Calculated properties

crystal	space group	measured	theory	remark	result
B1 lead sulfide	-	smallest direct gap = 0.41 eV (rocksalt, 300 K)	HSE06	-	calculated smallest direct band-gap energy Eg,dir 0.87 eV
BaYMn₄P₄	P4/mmm, tetragonal	-	r2SCAN	-	shear elastic modulus 42 GPa; elastic modulus 103 GPa
La₂Rh₂Sn	C2/c, monoclinic	-	r2SCAN	-	atomic volume 23.5 Å³/atom
AgTe3	Im-3m	-	vdW-DF-cx	-	magnetic moment 0.00 Bohr magnetons per atom
Ba₃AlS₄Cl	Pnma, orthorhombic	-	G0W0 with the Bethe-Salpeter equation (from r2SCAN)	estimated for the indirect exciton, with the direct one at 4.73 eV	calculated optical band gap (G0W0-BSE) 4.61 eV
Ba3NiTa2O9	P-3m1	volume = 13.53 Å³/atom (diffraction)	HSE06	-	atomic volume 13.5 Å³/atom
C₄P₂F₁₂	P-1, triclinic	-	r2SCAN+rVV10	-	mass density 2.42 g cm⁻³; decomposition energy ΔEd (compound minus competing phases) 632 meV per atom; E_coh 4.23 eV/atom
K₃NS₂O₆·H₂O	P-1, triclinic	-	diffusion Monte Carlo on cohesion (with LDA's fixed nodes, against r2SCAN)	-	change in cohesive energy on going from DFT to diffusion QMC -0.09 eV/atom
KBiP₂S₆	P2₁, monoclinic	volume = 24.25 Å³/atom (293 K, diffraction)	r2SCAN+rVV10	-	atomic volume 23.9 Å³/atom
Fe₇Ti₅O₁₈	P1, triclinic	-	r2SCAN+U	-	shear elastic modulus 71 GPa; elastic modulus 189 GPa
TaVO5	Pnma	-	r2SCAN	-	magnetic moment 0.00 Bohr magnetons per atom
NaGaTe₂	I4/mcm, tetragonal	-	HSE06 with spin-orbit coupling	-	calculated VBM–CBM gap 0.76 eV
Ba₃FeSbO₇	Cmcm, orthorhombic	-	r2SCAN	-	mass density 6.55 g cm⁻³; decomposition energy ΔEd (compound minus competing phases) -27 meV per atom; E_coh 5.23 eV/atom
HfSe5	Cmcm	-	HSE06	-	calculated VBM–CBM gap 0.00 eV
Sr₂PF	Pmmn, orthorhombic	-	r2SCAN, harmonic	-	softest optical mode frequency at the Γ point (r2SCAN, negative for an unstable mode) 61 cm⁻¹; maximum Γ-point phonon frequency ω_max (r²SCAN, no non-analytic term correction) 295 cm⁻¹; r2SCAN frequency of the softest cell-doubling mode (imaginary shown as negative) 36 cm⁻¹; frequency of the most unstable phonon mode from r2SCAN (negative, or 0 if all modes are stable) 0 cm⁻¹; highest phonon frequency calculated with r2SCAN 317 cm⁻¹; mode-averaged phonon frequency ω_avg from the r2SCAN meta-GGA 166 cm⁻¹
Al8BiAs7	F-43m	-	r2SCAN+rVV10	-	bulk modulus K 72 GPa